Computed values

Sc2IrAg (space group No. 71) by PBEsol => volume 17.5 Å³/atom
MgZn5S6 (space group No. 156) by r2SCAN => volume 20.1 Å³/atom
AlGa3NAs3 (space group No. 6) by GFN1-xTB (tight binding) => volume 20.2 Å³/atom
Al4PAs3 (space group P-4m2) by PET-OMAD-S (machine-learned potential) => volume 22.2 Å³/atom
RbAcTe2 (space group No. 194) by r2SCAN+D4 => volume 43.5 Å³/atom
BaCaZnSn (space group No. 216) by r2SCAN+rVV10 => volume 31.3 Å³/atom
TaTi2Mo9 (space group No. 71) by PBEsol => volume 15.4 Å³/atom
Zn3Al2O6 (space group No. 160) by r2SCAN => volume 10.4 Å³/atom
Sc4HfZrN4 (space group C2/m) by PET-OMat-S (machine-learned potential) => volume 14.2 Å³/atom
NiAs-type scandium monotelluride, biaxially strained by +2% in the (11-20) plane by PBEsol => volume 25.1 Å³/atom
Cd4SnSe2Te3 (space group No. 160) by PBEsol => volume 25.7 Å³/atom
Si2N2O (space group Cmc21) by OFR2 => volume 11.9 Å³/atom [experiment: volume 11.70 Å³/atom (diffraction)]